Compound, Space group, System, Theory, Remark, Result, experiment
orthorhombic Cs2TeS2, Cmc2_1, -, GGA-PBEsol, -, formation energy per atom -0.9 eV per atom, -
orthorhombic CoPd3Si8, Cmmm, -, HSE, -, Debye temperature from elastic constants 325.7 K, -
tetragonal Zr2Se, P4/nmm, -, HSE12s+SOC, -, electronic DOS in a window of about ±0.2 eV centered on the Fermi energy 0.396 states/eV per atom, -
rhombohedral CdIn2SiO6, R-3, -, HSE, -, theoretical minimum direct energy gap 3.042 eV; reciprocal of the direction-averaged inverse hole effective mass 1.506 mₑ, -
triclinic Zn3CdSSe2Te, P1, uniaxially strained by -0.8% along [001], HSE, -, theoretical Eg 2.0 eV, -
rhombohedral Ca2BiI, R-3m, -, optB88-vdW, -, C13 15.77 GPa; C33 40.30 GPa; C44 15.58 GPa; Hill-averaged Poisson ratio 0.249; longitudinal wave velocity of the polycrystalline aggregate 3.168 km s⁻¹; transverse wave speed cT in a polycrystalline solid 1.832 km s⁻¹, -
CsRbAuI, F-43m, -, r²SCAN0, -, theoretical minimum direct energy gap 4.615 eV, -
monoclinic ZrPtS2Se2, C2/m, -, DFT-LDA, -, atomic volume 21 Å^3/atom, -
hexagonal Ti2GeN, P6_3/mmc, -, WC, -, electronic DOS in a window of about ±0.2 eV centered on the Fermi energy 0.538 states/eV per atom, -
orthorhombic Cu3AsS4, Pmn2_1, -0.5% (100) biaxial strain, r²SCAN, -, atomic volume 18 Å^3/atom, unstrained Cu3AsS4 (Pmn21): volume 18.27 Å³/atom (diffraction)
tetragonal B2NP, I-42d, -3.6% (001) biaxial strain, r²SCAN, -, strain energy 43.07 meV/atom; average in-plane stress (tensile positive) -23.24 GPa, -
spinel Mg2GeO4, -, -, ωB97X, -, theoretical Eg 10.4 eV, "Mg2GeO4 (spinel, Fd-3m): optical gap 5.1 eV (film, spectroscopic ellipsometry)"
SrZn2F6, C2/m, -1.2% biaxial strain in the (001) plane, r²SCAN+D3(BJ)-ATM, -, theoretical Eg 5.2 eV, -
ZrCoNiGa, Imm2, -, AM05, -, magnetic moment 0.0 μB per atom, -
cubic perovskite SrSiO3, -, uniaxially strained by -1.6% along [110], WC, -, theoretical Eg 3.0 eV, -
cubic W3Mo, Pm-3n, -, PET-OMAD-S (machine-learned potential), -, formation energy per atom 0.1 eV per atom, -
trigonal In4Al2PSb5, P3m1, -1.5% (0001) biaxial strain, HSE, -, strain energy 4.867 meV/atom; average in-plane stress (tensile positive) -1.688 GPa, -
tetragonal TiTaWAg, P4mm, -, r²SCAN, -, mass density 12.77 g/cm³; average nearest-neighbor distance ⟨dNN⟩ 2.757 Å; unit cell dimension a 3.264 Å; c-axis length 6.350 Å; average nearest-neighbor distance at the 8-coordinate Ag site 2.874 Å, -
monoclinic Ga2Hf2O7, C2/m, -, GGA-PBEsol, without LO-TO splitting, highest optical phonon frequency at Γ 789 cm^-1, -
ScAlN2, I41/amd, -4.5% biaxial strain in the (110) plane, HSE, -, theoretical Eg 1.6 eV, -
L12 HfPt3, -, -, r²SCAN, -, unit cell dimension a 4.007 Å; mass density 19.71 g/cm³; average nearest-neighbor distance ⟨dNN⟩ 2.833 Å, -
trigonal AlSnTe3, P-31m, -1% (0001) biaxial strain, rVV10, without LO-TO splitting, highest optical phonon frequency at Γ 257 cm^-1, -
orthorhombic Li2Al, Cmmm, -, vdW-DF-C09, -, atomic volume 17 Å^3/atom, -
orthorhombic Ta2Mo, Fmmm, -, r²SCAN, -, EPC constant λ 0.556; electron MFP at 300 K 6.889 nm, -